{"compound": "chalcopyrite copper aluminum disulfide(110)", "space_group": "I-42d", "system": "5.6 Å thick", "method": "r2SCAN", "ionization potential [eV]": 5.84}
{"compound": "MgZn3O4", "space_group": "P3m1", "system": "(11-20) surface, 4.9 Å film", "method": "HSE06@PBE", "ionization potential [eV]": 7.31}
{"compound": "C (carbon)", "space_group": "Fd-3m", "system": "(111)-oriented surface, hydrogen-terminated film, 6.2 Å thick", "method": "r²SCAN+D4", "ionization potential [eV]": 3.88}
{"compound": "zincblende indium antimonide(110)", "system": "14.1 Å thick", "method": "PBE", "ionization potential [eV]": 4.52, "lab value": "ionisation energy 4.77 eV (single crystal, (110) face, photoelectric threshold)"}
{"compound": "Al₂NP(11-20)", "space_group": "P3m1", "system": "3.5 Å thick", "method": "r2SCAN", "ionization potential [eV]": 5.97}
{"compound": "rutile germanium dioxide(110)", "space_group": "P4₂/mnm", "system": "12.5 Å thick", "method": "PBEsol", "ionization potential [eV]": 7.92}
{"compound": "ScGe₂SbS₅", "space_group": "P3m1", "system": "2D form, 1 layer thick", "method": "rVV10", "remark": "doubtful", "ionization potential [eV]": 5.49}
{"compound": "GeBiSbTe4", "system": "neutral Te vacancy (next to 3 Bi and 3 Ge) in a sheet, 28-atom cell", "method": "r2SCAN", "remark": "doubtful", "ionization potential [eV]": 5.24}
{"compound": "2H-SiGe(10-10)", "system": "hydrogen-terminated film, 16.9 Å thick", "method": "SCAN", "ionization potential [eV]": 4.44}
{"compound": "KAlTe₂(101)", "space_group": "I4/mcm", "system": "8.0 Å thick", "method": "HSE06@PBE", "ionization potential [eV]": 5.19}
{"compound": "wurtzite MgTe", "space_group": "P63mc", "system": "(10-10) surface, 15.8 Å film", "method": "PBE", "ionization potential [eV]": 5.83}
{"compound": "4H-cadmium iodide", "system": "2D form, 1 layer thick", "method": "PBE+D3(BJ)", "ionization potential [eV]": 6.28}
{"compound": "2H-WSSe", "space_group": "P63mc", "system": "sheet, 2 layers", "method": "r2SCAN", "remark": "doubtful", "ionization potential [eV]": 4.49}
{"compound": "2H-zinc sulfide(11-20)", "system": "7.7 Å thick", "method": "r²SCAN+rVV10", "ionization potential [eV]": 6.48, "lab value": "ZnS (phase not stated): ionisation energy 7.5 eV (photothreshold)"}
{"compound": "GeSiO₄(001)", "space_group": "P2/c", "system": "9.3 Å thick", "method": "HSE03", "ionization potential [eV]": 8.61}
{"compound": "In₃AlGa₂P₃As₃(10-10)", "space_group": "P31m", "system": "12.3 Å thick", "method": "PBE", "ionization potential [eV]": 4.95}
{"compound": "TiO2(B)", "space_group": "C2/m", "system": "(001) surface, 18.8 Å film", "method": "PBEsol", "ionization potential [eV]": 6.96, "lab value": "TiO2 (P42/mnm): ionisation energy 7.57 eV (single crystal, (001) face, UPS work function plus XPS valence-band edge)"}
{"compound": "Li2HfF6", "space_group": "P-31m", "system": "(10-10) surface, 17.2 Å film", "method": "PBEsol", "ionization potential [eV]": 8.81}
{"compound": "WTe₂ (tungsten ditelluride)", "system": "2D form", "method": "r2SCAN", "ionization potential [eV]": 4.85}
{"compound": "NaMo₃S₃(0001)", "space_group": "P6₃/m", "system": "8.9 Å thick", "method": "PBE", "ionization potential [eV]": 4.40}
{"compound": "WS₂ (tungsten disulfide)", "system": "2D form", "method": "PBEsol", "ionization potential [eV]": 5.73}
{"compound": "Zn₂PI", "space_group": "R3m", "system": "2D form, 1 layer thick", "method": "PBE+D3(BJ)", "remark": "doubtful", "ionization potential [eV]": 3.94}
{"compound": "GaAl₂As₂Sb(11-20)", "space_group": "P3m1", "system": "6.2 Å thick", "method": "PBEsol", "ionization potential [eV]": 5.11}
{"compound": "Al₂PAs(11-20)", "space_group": "P3m1", "system": "7.9 Å thick", "method": "HSEsol", "ionization potential [eV]": 6.16}